Computed values

[r²SCAN] ordered Sn₀.₅Ge₀.₁₂₅Si₀.₃₇₅ [R3m, #160], under +4.5% shear between [11̄00] and [0001] (remark: doubtful): density of electronic states g(E) within roughly 0.2 eV on either side of the Fermi level = 0.167 states/eV per atom
[r²SCAN] iron monoaluminide [Imma, #74], (001) in-plane biaxial strain of +2%: density of electronic states g(E) within roughly 0.2 eV on either side of the Fermi level = 0.535 states/eV per atom, mean Fermi speed = 4.090 10⁵ m/s, spin polarization P close to the Fermi level = -52.46 %, largest single-site spin moment (m_max) = 2.481 Bohr magnetons, strain energy Es = 8.732 meV atom⁻¹, average in-plane normal stress (+ tensile, − compressive) = 5.316 GPa; vs lab value: unstrained FeAl (Pm-3m): ordered moment 0 μB (for Fe)
[LDA (VWN)] TaW₂Mo₅ [I4/mmm, #139]: density of electronic states g(E) within roughly 0.2 eV on either side of the Fermi level = 0.504 states/eV per atom
[PET-OMAD-S+D3(BJ) (machine-learned potential)] Zn₃SeTe₂ [Imm2, #44]: shear modulus (VRH average) = 24.44 GPa, Hill Young's modulus EH = 64.34 GPa, Hill-averaged Poisson ratio = 0.316, longitudinal sound speed in the polycrystalline material = 3.944 km/s, speed of sound (shear waves, polycrystal) = 2.045 km/s, elastic Debye temperature θD = 232.7 K